vacancy-ordered double perovskite cesium hexaiodostannate, +1% uniaxial strain along [001] / HSE06 / calculated direct gap E_g,dir 0.966 eV
ordered ZnS0.5Se0.5 (space group P3m1), +0.75% biaxial strain in the (0001) plane / LDA / calculated direct gap E_g,dir 1.488 eV
Zn3CdS2Se2 (space group P3m1), at 6 GPa / PBE / calculated direct gap E_g,dir 0.898 eV
TaVSe5 (space group Pm), +2% biaxial strain in the (001) plane, other dimensions held / HSE03 / calculated direct gap E_g,dir 0.835 eV
AlScLa2O6 (space group R-3), on the lattice of La2LuAlO6 / HSE06 / calculated direct gap E_g,dir 6.185 eV
AlGa2As2Sb (space group Imm2) / PBE0@PBE / calculated direct gap E_g,dir 1.728 eV
GaAlAs2 (space group P3m1) / LDA / calculated direct gap E_g,dir 0.594 eV
SrAl2ZrO6 (space group I-42m) / HSEsol / calculated direct gap E_g,dir 4.266 eV
zinc-blende SiGe (space group F-43m) / rSCAN / calculated direct gap E_g,dir 1.817 eV
bismuth antimonate (space group Cmmm) / GW (G0W0 from PBE) / calculated direct gap E_g,dir 2.663 eV
ordered CdS0.8Se0.2 (space group Imm2), -1.2% uniaxial strain along [001] / PBEsol / calculated direct gap E_g,dir 0.832 eV
B20 CoSi (space group P213) / PBE0 / calculated direct gap E_g,dir 0.467 eV
cubic BTO (space group Pm-3m), +1.5% uniaxial strain along [110] / GW (G0W0 from PBE) / calculated direct gap E_g,dir 3.068 eV [experiment: unstrained BaTiO3 (Pm-3m): band gap = 3.41 eV (thermal gap from high-temperature equilibrium conductivity (above 600 C), conductivity minimum vs PO2)]
H4SnN2F2 (space group C2/m), +2.25% shear strain between [001] and [010] / HSE06@PBE / calculated direct gap E_g,dir 4.678 eV
ordered Zn0.25Cd0.75Se (space group P-43m) / HSE06+D3(BJ) / calculated direct gap E_g,dir 1.599 eV
2H-copper gallium oxide (space group P6_3/mmc) / r2SCANh / calculated direct gap E_g,dir 2.978 eV [experiment: CuGaO2 (Pna21): band gap = 1.47 eV (powder, diffuse reflectance absorption edge)]
MoW3Se5Te3 (space group Pm), +1.8% shear strain between [010] and [001] / PBE / calculated direct gap E_g,dir 0.768 eV
Bi2ScAlO6 (space group P4/mmm) / HSE06 / calculated direct gap E_g,dir 2.172 eV
wurtzite aluminum nitride (space group P6_3mc), +0.8% biaxial strain in the (10-10) plane / HSEsol / calculated direct gap E_g,dir 5.735 eV [experiment: unstrained AlN (2H, P63mc): band gap = 6.2 eV (300 K)]
Ca2BaF6 (space group P-3m1), +1.6% biaxial strain in the (0001) plane / HSE06@PBE / calculated direct gap E_g,dir 8.954 eV
Ge2O3H2 (space group R-3), +2.25% shear strain between [11-20] and [1-100] / GLLB-SC / calculated direct gap E_g,dir 7.736 eV
wurtzite ZnSe (space group P63mc) / PBE+D3(BJ) / calculated direct gap E_g,dir 1.275 eV [experiment: band gap = 2.8 eV (wurtzite)]
ordered Ga0.125Al0.875N (space group Pm) / PBEsol / calculated direct gap E_g,dir 3.782 eV
ZrPbCO (space group P3m1) / rev-vdW-DF2 / calculated direct gap E_g,dir 0.411 eV